B₃As₂Bi (P3m1, no. 156) by PET-OMat-S (machine-learned potential) => volume 16.3 Å³/atom
CsKPdBr₄ (I-4m2, no. 119) by r2SCAN-L => energy of formation -1.40 eV/atom
WTiPd₄ (P4/mmm, no. 123) by GGA-PBEsol => density 12.33 g/cm³, mean distance to the nearest neighbour 2.703 Å, lattice constant a 2.772 Å, lattice constant c 11.52 Å, mean distance from the Ti site to its 12 nearest neighbours 2.713 Å
HfWNb₂C₄ (Pmmm, no. 47) by r²SCAN => density 10.99 g/cm³, mean distance to the nearest neighbour 2.221 Å, lattice constant a 3.169 Å, lattice constant b 4.479 Å, lattice constant c 6.349 Å, mean distance from the Nb site to its 6 nearest neighbours 2.242 Å
HgSe (mercury selenide) (P3₂21, no. 154), under uniaxial strain of -2.25% in the [1-100] direction by SevenNet-l3i5 (machine-learned potential) (remark: without LO-TO splitting) => top optical phonon 216 cm-1; vs experimental value: unstrained HgSe (F-43m): highest zone-centre phonon = 132 cm⁻¹ (far-infrared reflectivity)
RbKZn2F6 (Fm-3m) by GGA-PBEsol => volume 13.6 Å³/atom
Hf₂TiCN₂ (Imm2, no. 44) by r²SCAN => energy of formation -1.67 eV/atom
BaAuSi (P6₃/mmc, no. 194) by PET-OMat-S (machine-learned potential) => shear modulus (Hill average) 19.89 GPa, Young's modulus (Hill average) 53.02 GPa, elastic constant C11 91.90 GPa, elastic constant C12 60.25 GPa, elastic constant C13 27.45 GPa, elastic constant C33 74.60 GPa
Zn₂SSe (R3m, no. 160), ε_biax = +2% in the (0001) plane, all other strains zero by GLLB-SC => calculated band gap 2.48 eV
Ba₂ZnCd₃O₆ (C2, no. 5) by r²SCAN => mean distance from Zn to its 5 nearest neighbours 2.111 Å, mean distance from Cd to its 5 nearest neighbours 2.263 Å
TaRhIr2 (P4/mmm) by DFT-LDA => volume 14.2 Å³/atom
Ni₅AsTe₂ (I4/mmm, no. 139) by HSE => density of states within about 0.2 eV of the Fermi level 0.412 states/eV per atom
CuAg (I4₁/amd, no. 141) by WC => density of states within about 0.2 eV of the Fermi level 0.298 states/eV per atom, mean Fermi velocity 11.20 10⁵ m/s
Y4In3GaSe2 (Pm), +2.4% uniaxial strain along [010], other dimensions held by r²SCAN => density of states within about 0.2 eV of the Fermi level 0.216 states/eV per atom, energy relative to the unstrained cell 5.949 meV/atom, uniaxial stress, positive in tension 3.061 GPa
InGa2N2As (P3m1), at 10 GPa by r²SCAN => change in volume -7.234 %
PuCl3 (P63/m), +3% biaxial strain in the (0001) plane by HSE (remark: doubtful) => calculated band gap 0.00 eV
chalcopyrite silver indium telluride by SevenNet-0 (machine-learned potential) => energy of formation -0.31 eV/atom; vs experimental value: formation enthalpy = -123 kJ/mol, or -0.3187 eV/atom
3R-molybdenum diselenide (R3m, no. 160), under uniaxial strain of -0.75% in the [11-20] direction by rev-vdW-DF2 (remark: without LO-TO splitting) => top optical phonon 342 cm-1; vs experimental value: MoSe2 (2H, P63/mmc): highest zone-centre phonon = 353 cm⁻¹ (few layers, film, 2 layers, 300 K, confocal Raman)
TaRu₃Co₂ (P-6m2, no. 187) by GGA-PBEsol (remark: without LO-TO splitting) => top optical phonon 294 cm-1
KTlI₂ (R3m, no. 160) by r²SCAN => energy of formation -1.32 eV/atom
InBiTa₂O₈ (P-1, no. 2), under biaxial strain of +1.6% in the (001) plane by AM05 => calculated smallest direct gap 3.118 eV
ZrPt₂Ag (I4/mmm, no. 139) by r²SCAN => volume 16.8 Å³/atom
GeC (germanium carbide) (R-3m, no. 166), under biaxial strain of -0.5% in the (0001) plane by r²SCAN => lowest optical phonon at the zone centre (negative if imaginary) 139.9 cm⁻¹, mean lattice thermal conductivity at 300 K 158.5 W/(m K), lattice thermal conductivity across the c axis at 300 K 168.7 W/(m K), lattice thermal conductivity along the c axis at 300 K 138.2 W/(m K), mean lattice thermal conductivity at 300 K with a single isotope of each element 255.0 W/(m K)
AlN (aluminum nitride) (P4₂/mnm, no. 136), under biaxial strain of -1% in the (110) plane by DFT-LDA => energy relative to the unstrained cell 3.041 meV/atom, mean in-plane stress, positive in tension -4.654 GPa